When monoclinic Co2Ir3NiAl6 (space group Pm) is calculated with DFT (r2SCAN), the formation energy is -0.84 eV per atom.
We ran r2SCAN-L on tetragonal Pt6AgAu (space group P4/mmm) (-3% (001) biaxial strain) and found that its density of states within about 0.2 eV of the Fermi level is 0.991 states/eV per atom and its mean in-plane stress, positive in tension is -6.556 GPa.
In experiments on SnSe (orthorhombic GeS-type layered (gamma phase), Pnma), a = 11.5, b = 4.15, c = 4.44 Å (ceramic, 300 K, Pnma setting, powder XRD, on the paper's own axes). In experiments on unstrained SnSe (Pnma), the density is 6.13 g/cm³. When α-stannous selenide (+0.75% uniaxial strain parallel to [001]) is calculated with r2SCAN+rVV10, the lattice constant a is 11.57 Å, the lattice constant b is 4.118 Å, the lattice constant c is 4.606 Å, the density is 5.980 g/cm³, the mean distance to the nearest neighbour is 2.758 Å and the shortest distance from Se to its first shell of neighbours is 2.758 Å.
When tetragonal NbPd2Al (space group P4/mmm) is calculated with PET-OMat-S (machine-learned potential), the shear modulus (Hill average) is 74.64 GPa, the Young's modulus (Hill average) is 195.0 GPa, the elastic constant C11 is 262.1 GPa, the elastic constant C12 is 107.7 GPa, the elastic constant C13 is 134.9 GPa and the elastic constant C33 is 231.0 GPa.
We ran MS1 on rhombohedral ScSiO (space group R-3m) and found that its onset of strong absorption (10 per μm) is 1.815 eV, its reflectance at 589 nm is 35.54 %, its refractive index at 589 nm is 3.656, its extinction coefficient at 589 nm is 1.004, its refractive index at 193 nm is 1.843 and its extinction coefficient at 193 nm is 1.928.
We ran DFT-PBEsol on NaAg3TiTe4 (space group P-43m) and found that its formation energy is -0.40 eV per atom.
We ran DFT-PBEsol on cubic Cs2KRhCl6 (space group Fm-3m) and found that its hole mass (harmonic mean over directions) is 3.559 m_e and its median energy of the optical transitions is 8.213 eV.
We ran HISS on triclinic CH3N3O2Se (space group P-1) and found that its theoretical smallest direct gap is 5.890 eV.
When trigonal CuZnTe2 (space group P3m1) is calculated with SOGGA, the reflectance at 589 nm is 10.27 %, the refractive index at 589 nm is 1.873, the extinction coefficient at 589 nm is 0.309, the refractive index at 193 nm is 1.438 and the extinction coefficient at 193 nm is 2.240.
Measurements on Mn3Sn (P63/mmc) find a volume of 15.77 Å³/atom (diffraction). When Mn3Sn (space group Pm-3m) is calculated with r2SCAN+rVV10 (remark: not the ground state), the volume is 16.4 Å³ per atom.
We ran PET-OMat-S+D3(BJ) (machine-learned potential) on rhombohedral ordered AlP0.5As0.5 (space group R-3m) and found that its elastic constant C44 is 31.76 GPa, its Poisson's ratio (Hill average) is 0.272, its Vickers hardness (empirical estimate) is 5.777 GPa, its longitudinal speed of sound in a polycrystal is 6.396 km/s, its transverse speed of sound in a polycrystal is 3.579 km/s and its elastic Debye temperature is 421.9 K.
When HfFe4Al8 (space group I4/mmm) (at 10 GPa) is calculated with DFT (LDA), the density of states within about 0.4 eV of the Fermi level is 0.556 states/eV per atom, the spin polarisation near the Fermi level is -3.52 %, the largest spin moment on one atom is 1.025 μB, the magnetocrystalline anisotropy (positive for an easy axis) is -0.130 meV/atom, the magnetocrystalline anisotropy per volume (positive for an easy axis) is -1.662 MJ/m³ and the orbital moment of the most magnetic element is 0.023 μB.